Simulation summary

PBE0 gives cubic CeO2 (+4.5% shear, axes [110] and [001]) a calculated smallest direct gap of 4.360 eV. Measurements on unstrained CeO2 (fluorite, Fm-3m) find a smallest direct gap of 3.37 eV (powder, diffuse reflectance). PBE predicts that orthorhombic ordered Hf0.5Zr0.5O2 (Cmmm) (under uniaxial strain of +1% in the [001] direction) has a static dielectric constant of 35.6. Experiment gives Hf0.5Zr0.5O2 (orthorhombic Pca2_1 (ferroelectric), Pca21) a static permittivity of 32 (film, 10 nm, 300 K, capacitance-electric field measurement). PBEsol gives lithium niobate-type ZnGeO3 a hole mass (harmonic mean over directions) of 2.452 m_e. PBE0 predicts that hexagonal InAlO3 (P63/mmc) (at the lattice parameters of InGaO3) has a calculated band gap of 3.96 eV. r2SCAN+D3(BJ) predicts that rhombohedral ScBN2 (R3) has a hole mass (harmonic mean over directions) of 2.214 m_e. MEAM (force field) predicts that zeta-Nb4C3 (under uniaxial strain of -1% in the [11-20] direction) (remark: doubtful: the cells may differ in a second way, such as a distortion that only some of them made, so their differences needn't come from the stated change) has an energy relative to the unstrained cell of 0.827 meV/atom and a uniaxial stress, positive in tension of -3.125 GPa. PBE gives cubic Cr3CuZn4 (Im-3m) a density of states within about 0.4 eV of the Fermi level of 0.593 states/eV per atom and a largest spin moment on one atom of 3.166 μB. PBEsol predicts that B2 VRu ((001) plane strained biaxially by +2%) has a volume of 13.3 Å³ per atom. When unstrained VRu (Pm-3m) is measured, the volume is 13.50 Å³/atom (diffraction). MACE-MPA-0 (machine-learned potential) predicts that hexagonal SrAgAs (P63/mmc) (under uniaxial strain of -1.2% in the [1-100] direction) has an energy relative to the unstrained cell of 1.088 meV/atom and a uniaxial stress, positive in tension of -1.147 GPa. PBE0 gives rhombohedral CuSbOSe (R3m) (remark: doubtful: the k-points may have missed a band edge, or a crossing of bands) a calculated band gap of 1.70 eV. PBE+D3(BJ) gives rhombohedral Sb2Se2Te (R3m) ((0001) plane strained biaxially by +1%) an energy relative to the unstrained cell of 1.405 meV/atom and a mean in-plane stress, positive in tension of 0.821 GPa. MEAM (force field) predicts that rhombohedral Pd4Ni3 (R-3m) has an elastic constant C44 of 52.25 GPa. revPBE+D3 gives rhombohedral ordered GaTe0.5Se0.5 (R3m) (remark: without LO-TO splitting) a highest zone-center phonon of 292 cm⁻¹. revTPSS predicts that hexagonal WSi2 (remark: doubtful: the gap is so narrow that the bands may be crossed or inverted) has a calculated band gap of 0.04 eV. Experimentally, WSi2 (hexagonal, P6222) has a band gap of 0.4 eV (film, resistivity vs temperature). PET-OMAD-S+D3(BJ) (machine-learned potential) predicts that orthorhombic B2NP (Cmm2) (under 6 GPa) has a volume of 10.6 Å³ per atom. PBEsol predicts that orthorhombic YHf2Zr (Pmm2) has a volume of 23.6 Å³ per atom. SevenNet-0 (machine-learned potential) predicts that tetragonal AlBiO4 (P-421m) has a formation energy of -1.59 eV per atom. r2SCAN0 gives Li2TaVO6 (C2/m) (on the lattice of Li2TaNbO6) a calculated band gap of 4.05 eV. PBE+D3 predicts that In2PSb (P3m1) (+1% biaxial strain in the (0001) plane, other dimensions held) has a density of states within about 0.2 eV of the Fermi level of 0.052 states/eV per atom. GW (G0W0@PBE) predicts that wurtzite GaAs (P63mc) has a calculated smallest direct gap of 0.554 eV. When GaAs (zincblende, F-43m) is measured, the band gap is 1.43 eV. r2SCAN predicts that rhombohedral AgInSe2 (R3m) has a density of 5.582 g/cm³, a mean distance to the nearest neighbour of 2.582 Å, a lattice constant a of 4.336 Å, a lattice constant c of 20.86 Å and a shortest distance from Ag to another atom of 2.566 Å. In experiments on AgInSe2 (chalcopyrite, I-42d), the density is 5.81 g/cm³ (X-ray). BKS (force field) gives orthorhombic tridymite (SiO2) (C2221) a lowest optical phonon at the zone centre (negative if imaginary) of 38.43 cm⁻¹. optB88-vdW gives cubic AuAgCd2 (Fm-3m) (at the lattice parameters of AuAgZn2) a lowest optical phonon at the zone centre (negative if imaginary) of 131.8 cm⁻¹. SevenNet-0 (machine-learned potential) gives PbSi3Ge4 (P3m1) (remark: doubtful: it relaxed to a cell whose proportions differ from the given one's by over 8%) a bulk modulus of 54 GPa.